Computed values

According to DFT-PBEsol, Zr$_{3}$SiO$_{8}$ (space group C2/m) has an average volume per atom of 11 A^3/atom.
According to MACE-MPA-0 (machine-learned potential), ZnMgY$_{4}$S$_{8}$ (space group F$\bar{4}$3m) has an average volume per atom of 24 A^3/atom.
According to DFT-PBEsol, palmierite-type Nb$_{2}$Ba$_{3}$O$_{8}$ (under +3.6% shear between [0001] and [1$\bar{1}$00]) has a nearest-neighbor distance averaged over all atoms of 2.025 Å, a minimum first-shell coordination distance d$_{min}$ of O of 1.835 Å and a maximum distance from O to its first-shell neighbors of 1.852 Å.
According to DFT-PBEsol, CsRbAg4I6 (space group Amm2) (+1.2% uniaxial strain along [010]) has an average volume per atom of 38 A^3/atom.
According to DFT-PBEsol, SnHfSr$_{2}$O$_{6}$ (space group Fm$\bar{3}$m) has an E$_{f}$ of -2.9 eV/atom.
At the DFT-PBE level, IrTaSi$_{2}$ (space group Pmn2$_{1}$) shows an a-axis length of 4.126 Å, a cell length b of 5.602 Å, a lattice parameter c of 5.029 Å, a ρ$_{calc}$ of 12.27 g/cm^3, a nearest-neighbor distance averaged over all atoms of 2.543 Å and a minimum first-shell coordination distance d$_{min}$ of Si of 2.520 Å.
Experimentally, TiSi2 (Fddd) at ambient pressure has a volume of 14.14 Å³/atom (diffraction). At the DFT-r2SCAN level, C54 TiSi2 (space group Fddd) (at 12 GPa) shows an average volume per atom of 13 A^3/atom.
At the DFT-PBEsol level, Cu2GaAlO4 (space group Pnnm) shows an average volume per atom of 10 A^3/atom.
When Sn4KP3O12 (R3c) is measured, the volume is 16.74 Å³/atom (293 K, diffraction). According to DFT-PBE, Sn$_{4}$KP$_{3}$O$_{12}$ (space group R3c) has an average volume per atom of 19 A^3/atom.
At the DFT-PBEsol level, ordered Hf$_{0.25}$Zr$_{0.75}$O$_{2}$ (space group P$\bar{4}$m2) shows an electron effective mass of 0.81 m_0.
At the DFT-PBEsol level, WVN$_{2}$ (space group P$\bar{3}$m1) (lattice parameters set to CrWN$_{2}$ values) shows a D(E) averaged from about 0.2 eV below to about 0.2 eV above E$_{F}$ of 0.462 states/eV per atom and an average band velocity magnitude at E$_{F}$ of 5.204 10⁵ m/s.
According to DFT-PBEsol, SnMgSe$_{2}$ (space group Pmn2$_{1}$) (lattice parameters set to MgZnSe$_{2}$ values) has a D(E) averaged from about 0.2 eV below to about 0.2 eV above E$_{F}$ of 0.048 states/eV per atom.